Computed values

Task: estimate the HSE06 result for 1T-HfSe2 (P-3m1, #164) (strained +1.5% in shear between [11-20] and [0001]) (remark: doubtful: the step to a band edge, which was taken from another method's bands, may not hold here).
Answer: calculated energy band gap 1.00 eV
Measurements on unstrained HfSe2 (CdI2 type, P-3m1) find a band gap of 1.13 eV (indirect, optical absorption).

Q: What does PBE give for monoclinic Mo3W5 (P2, #3) (strained +1.12% in shear between [001] and [010])?
A: The calculated energy band gap is 0.00 eV.

Task: estimate the GFN1-xTB (tight binding) result for orthorhombic Mo3WSe8 (Pmm2, #25) (strained +2.4% in shear between [100] and [010]).
Answer: calculated energy band gap 1.10 eV

Q: What does LDA give for rhombohedral GaBAsP (R3m, #160)?
A: The calculated energy band gap is 0.61 eV.

Q: What does LDA give for tetragonal Al4Cu3Ni (P4/mmm, #123) (under biaxial strain of +1.5% in the (110) plane)?
A: The calculated energy band gap is 0.00 eV.

Task: estimate the HSE06 result for 1T-SnS2 ([1-100] axis strained uniaxially by +2%).
Answer: calculated energy band gap 1.78 eV
Experiment gives SnS2 (P-3m1) a band gap of 2.21 eV (single crystal, grown by chemical vapor transport).

Q: What does PBEsol+D3(BJ) give for trigonal B3P2As (P3m1, #156)?
A: The calculated energy band gap is 0.93 eV.

Task: estimate the PBE result for orthorhombic WTiO5 (Amm2, #38).
Answer: calculated energy band gap 0.00 eV

Task: estimate the PBE0@PBE result for a free-standing 2D crystal of PbSn3S2Se2 (biaxial in-plane strain ε = +1.5%).
Answer: calculated energy band gap 2.40 eV

Q: What does PBE+U give for orthorhombic Ta2O5 (Cmmm, #65)?
A: The calculated energy band gap is 2.19 eV.
Experiment gives Ta2O5 (phase not stated) a band gap of 4.2 eV (300 K).

Task: estimate the PBEsol result for hexagonal FeCo3 (P-6m2, #187).
Answer: calculated energy band gap 0.00 eV

Q: What does MS2 give for a free-standing 2D crystal of GeSb2Se4?
A: The calculated energy band gap is 0.19 eV.

Task: estimate the PBEsol result for monoclinic Cu4Ag (C2/m, #12) ((100) in-plane biaxial strain of +2%, no out-of-plane cell relaxation).
Answer: calculated energy band gap 0.00 eV

Task: estimate the PBE result for Pd2Ni2GeSi3 (Pm) (-0.75% biaxial strain in the (001) plane).
Answer: calculated energy band gap 0.00 eV

Q: What does HSE06 give for a free-standing 2D crystal of Sn3PbO4?
A: The calculated energy band gap is 3.33 eV.

Q: What does SCAN give for K2Te (Fm-3m) (+1.8% shear strain between [001] and [110])?
A: The calculated energy band gap is 2.54 eV.

Task: estimate the LDA result for Ga4P2AsSb (Pmm2) (+1% biaxial strain in the (100) plane).
Answer: calculated energy band gap 0.00 eV

Task: estimate the PBEsol result for tetragonal Ru2LaGe2 (I4/mmm, #139).
Answer: calculated energy band gap 0.00 eV

Q: What does HSE06 give for orthorhombic BN (Fmm2, #42)?
A: The calculated energy band gap is 4.64 eV.
Experiment gives BN (h-BN, P63/mmc) a band gap of 6.1 eV.

Q: What does HSE06@PBE give for a free-standing 2D crystal of GeBi2Te4 (+1.6% in-plane uniaxial strain perpendicular to the shortest lattice vector)?
A: The calculated energy band gap is 1.30 eV.

Task: estimate the r2SCAN result for Cs2PtBr6 (Fm-3m) (on the lattice of Cs2PtI6).
Answer: calculated energy band gap 1.90 eV

Q: What does PW91 give for CuAu-ordered Ga2AsP (P-4m2) (-4.5% biaxial strain in the (001) plane)?
A: The calculated energy band gap is 0.88 eV.
Measurements on unstrained Ga2AsP (alloy, F-43m) find a band gap of 2.0 eV (300 K).

Task: estimate the HSE06@PBE result for tetragonal HfSrO3 (I4/mcm, #140).
Answer: calculated energy band gap 5.94 eV
Measurements on HfSrO3 (cubic perovskite, Pm-3m) find a band gap of 6.1 eV.

Task: estimate the LDA result for tetragonal Th2N2Se (I4/mmm, #139).
Answer: calculated energy band gap 1.69 eV